Computed values

C4H8N2S2 (C2/c) by r2SCAN+D4 → volume 9 Å³/atom; vs measured: volume 9.57 Å³/atom (273 K, diffraction)
ScFe<sub>3</sub>N (P4/mmm) by DFT (r2SCAN) → volume 12 Å³/atom
Cs<sub>3</sub>V<sub>2</sub>Cl<sub>9</sub> (P6<sub>3</sub>/mmc) by r2SCAN+U → volume 30 Å³/atom
La5Y2Rh3 (I213) by DFT (r2SCAN) → volume 28 Å³/atom
Na<sub>2</sub>La<sub>2</sub>Sb<sub>2</sub>O (I4/mmm) by r2SCAN+rVV10 → volume 26 Å³/atom
YAu9 (C2/m) by DFT (r2SCAN) → volume 18 Å³/atom
SrLaNiFeO<sub>6</sub> (R3) by r2SCAN+U → volume 11 Å³/atom
W3BP2 (Cmcm) by DFT (PBE) → volume 13 Å³/atom
PbCdSe<sub>2</sub> (Pnma) by r2SCAN+rVV10 → volume 29 Å³/atom
Ba<sub>2</sub>WCu<sub>2</sub>P<sub>4</sub> (P4<sub>2</sub>/nnm) by DFT (r2SCAN) → volume 22 Å³/atom
CeRuZn (Pnma) by DFT (r2SCAN) → volume 19 Å³/atom
Cs<sub>2</sub>PbSn (Cc) by r2SCAN+rVV10 → volume 48 Å³/atom